First-principles data

rhombohedral BiSb3Pb4O14 (R-3m) by PBE+D3(BJ) (remark: doubtful: it includes the strain energy of another functional's geometry) => formation energy per atom -0.99 eV atom⁻¹
wurtzite GaSb (P63mc), -0.5% [11-20] uniaxial strain by GGA-PBEsol => avg. transverse strain εT 0.123 %
tetragonal SnRuSr2O6 (I4/m), pressure: 2.5 GPa by r²SCAN+rVV10 => magnetization M 0.20 Bohr magnetons per atom
tetragonal NbRuSr2O6 (P4/mmm) by GGA-PBE => formation energy per atom -2.41 eV atom⁻¹
cubic BiNiCu2 (Fm-3m) by r²SCAN+rVV10 => volume 14.9 Å³ per atom
InBi (P4/nmm) by GGA-PBEsol => volume 29.3 Å³ per atom [observed: volume = 29.88 Å³/atom (diffraction)]
LiCdPO4 (Pnma) by revPBE (remark: doubtful: it includes the strain energy of another functional's geometry) => formation energy per atom -1.85 eV atom⁻¹
cubic BN (F-43m) by SevenNet-0 (machine-learned potential) (remark: doubtful: it includes the strain energy of another functional's geometry) => formation energy per atom -1.25 eV atom⁻¹ [observed: formation enthalpy = -266.9 kJ/mol, or -1.383 eV/atom (powder, 298.15 K, fluorine bomb calorimetry)]
hexagonal Ga2TeSe (P63mc) by vdW-DF-C09 => formation energy per atom -0.42 eV atom⁻¹
orthorhombic ReWO6 (Cmmm) by GGA-PBEsol => D(E) averaged from about 0.4 eV below to about 0.4 eV above EF 0.215 states/eV per atom
orthorhombic WMo3S8 (Pmm2), under biaxial strain of -0.8% in the (010) plane by GFN1-xTB (tight binding) (remark: doubtful: it relaxed to a cell whose proportions differ from the given one's by over 8%) => electron band mass 0.87 m0
trigonal AlGaIn2P4 (P3m1) by GGA-PBE => D_calc 3.963 g/cm3, mean nearest-neighbor separation 2.449 Å, lattice constant a 4.041 Å, c 13.34 Å, mean distance d_avg of the 4 nearest atoms from the P site 2.485 Å